DFT results

At the r2SCAN level, Zr2MnFeRu4 (space group I4/mmm) shows a ΔE_f of -0.35 eV atom⁻¹. According to LDA, W4Ag (space group I4/m) (remark: doubtful: it includes the strain energy of another functional's geometry) has a ΔE_f of 0.47 eV atom⁻¹. According to LDA, In5As2Sb3 (space group R3m, #160) has a density of states within about 0.2 eV of the Fermi energy of 0.045 states/eV per atom. According to mBEEF, ScPdP (space group F-43m, #216) has an electron band mass of 0.82 m₀. At the M06 level, Sr2AuAs (space group Fm-3m, #225) (using the Ca2AuAs cell parameters) shows a calculated direct band gap of 1.702 eV. According to PBEsol+D3(BJ), NaBaSb (space group F-43m, #216) has a calculated E_gap of 1.32 eV. At the HSE06 level, Cu3Sn (space group P63/mmc, #194) (+2% biaxial strain parallel to (0001), zero out-of-plane strain) (remark: without LO-TO splitting) shows a top zone-centre optical mode of 191 cm^-1. At the r2SCAN level, HfZrGe2O8 (space group I-4m2, #119) ((100) in-plane biaxial strain of -1.5%) shows a calculated E_gap of 5.32 eV. According to LDA, Rb2CsKAg4Se4 (space group C2/m, #12) has an average volume per atom of 27.6 Å³/atom. At the LDA level, IBrCl2 (space group P-1, #2) (remark: doubtful) shows a hole effective mass (harmonic mean over directions) of 2.386 m₀. At the PBEsol level, Li4AuI2Cl (space group P2/m, #10) shows a relative permittivity ε_r (electronic contribution, averaged over directions) of 5.463 and a mean long-wavelength refractive index of 2.337. According to MACE-MPA-0 (machine-learned potential), YZrTe (space group P4/nmm, #129) has a ΔE_f of -0.84 eV atom⁻¹. According to SCAN+rVV10, NiGaSb (space group R-3m) has a density of states within about 0.2 eV of the Fermi energy of 0.389 states/eV per atom. According to r2SCANh, NaAsTe2 (space group R-3m, #166) has a calculated direct band gap of 1.717 eV. When unstrained LaAuSn (LiGaGe-type hexagonal, P63mc) is measured, a = 4.738, c = 7.863 Å (single crystal, 296 K, single-crystal XRD). According to r2SCAN, LaAuSn (space group P63mc) (+2% biaxial strain in the (0001) plane) has a unit-cell edge length a of 4.856 Å, a unit-cell parameter c of 7.841 Å, a ρ of 9.430 g/cc, a mean distance to the closest neighbouring atom of 2.982 Å, a shortest Sn nearest-neighbour distance of 2.885 Å and a maximum distance from Sn to its first-shell neighbors of 2.885 Å. According to PBEsol, In2PSb (space group Cm, #8) has a lowest zone-center optical phonon frequency (negative if imaginary) of 33.56 cm^-1. According to r2SCAN, Ca2Au2PSb (space group P3m1, #156) (external pressure of 2 GPa) has a density of states within about 0.2 eV of the Fermi energy of 0.093 states/eV per atom. At the HSE06 level, PbSiS4 (space group I-4) shows a calculated E_gap of 2.10 eV. At the r2SCAN level, foordite SnNb2O6 (-4.5% biaxial strain parallel to (001), zero out-of-plane strain) shows a mean distance to the closest neighbouring atom of 1.892 Å, a shortest Sn nearest-neighbour distance of 2.133 Å and a maximum distance from Sn to its first-shell neighbors of 2.322 Å. At the PET-OMat-S (machine-learned potential) level, RbLi2BiBr6 (space group R-3, #148) shows a modulus of rigidity (Hill average) of 5.38 GPa, a Young's modulus E in the Hill approximation of 13.88 GPa, a stiffness matrix element C11 of 24.17 GPa, a stiffness matrix element C12 of 8.36 GPa, a stiffness matrix element C13 of 5.39 GPa and a stiffness matrix element C33 of 15.53 GPa. At the HSE06 level, Cu2Ga2GeO6 (space group C2/m, #12) (external pressure of 9 GPa) shows a unit-cell edge length a of 4.985 Å, a b-axis lattice constant of 8.656 Å, a unit-cell parameter c of 5.800 Å, a ρ of 5.937 g/cc, a mean distance to the closest neighbouring atom of 1.851 Å and an average nearest-neighbor distance at the 2-coordinate Cu site of 1.827 Å. In the lab, unstrained ZnP2 (P41212) shows a refractive index of 3.115 (single crystal, at 632.8 nm, along c, 293 K). According to r2SCAN, alpha-ZnP2 (space group P43212, #96) ((001) in-plane biaxial strain of +1%) has a lowest zone-center optical phonon frequency (negative if imaginary) of 59.68 cm^-1, a relative permittivity ε_r (electronic contribution, averaged over directions) of 9.002 and a mean long-wavelength refractive index of 3.000. According to PET-MAD-S 1.6 (machine-learned potential), InAl3AsSb3 (space group P3m1, #156) (remark: without LO-TO splitting) has a top zone-centre optical mode of 351 cm^-1. According to r2SCAN, Sc4RuAg3 (space group P4/mmm) has a phonon contribution to the basal-plane electrical resistivity at room temperature of 20.57 μΩ cm, a phonon-limited resistivity along the c axis at room temperature of 16.06 μΩ cm, an electron-phonon coupling constant λ of 0.328 and an electronic mean free path at room temperature of 6.425 nm.